titanium mononitride (+1.5% uniaxial strain along [111]) was studied in DFT-LDA, where its volume equals 9.2 Å³/atom. When unstrained TiN (Fm-3m) is measured, the volume is 9.51 Å³/atom (diffraction).
Ag2Cu3InSn2 (#6) was studied in GGA-PBE, where its volume equals 18.7 Å³/atom.
PtNi2 (#139) was studied in r²SCAN, where its volume equals 12.3 Å³/atom.
Within PBE+U, KCdMn2F7 (#74) is found to have a volume of 15.0 Å³/atom.